## Fe3CoN4 (P-43m), +1.5% biaxial strain in (001), no Poisson relaxation
AM05 results
calculated E_gap: 0.00 eV

## NbRhCu4 (F-43m)
HSE06 results
calculated E_gap: 0.00 eV

## SrZnO2 (R-3m), -1% isotropic strain within the (10-10) plane
PBEsol results
calculated E_gap: 2.32 eV
experimental value: SrZnO2 (Pnma): band gap 3.95 eV (nanostructure, optical absorption edge)

## HfTi2Ga4 (Immm)
HSE06 results
calculated E_gap: 0.00 eV

## ZrTi3O8 (Cm)
HSE06 results
calculated E_gap: 4.47 eV

## Fe3AlInSi3 (P-1), -2% isotropic strain within the (001) plane
PBEsol0 results
remark: doubtful
calculated E_gap: 1.30 eV

## AgCu2GaTe4 (I-42m), +2% biaxial strain in (001), no Poisson relaxation
HSE06 results
calculated E_gap: 0.00 eV

## Rh7Al (Fm-3m)
LDA results
calculated E_gap: 0.00 eV

## Ca2AsH (P4/nmm)
PBE0 results
calculated E_gap: 2.14 eV

## ZrPtSe3Te (Cm), pressurized to 1 GPa
HSE06+D3(BJ) results
calculated E_gap: 0.00 eV

## LiIBr2 (P63/mmc)
HSE06 results
calculated E_gap: 1.72 eV

## SnHgSe2 (Cm)
PBEsol results
calculated E_gap: 0.00 eV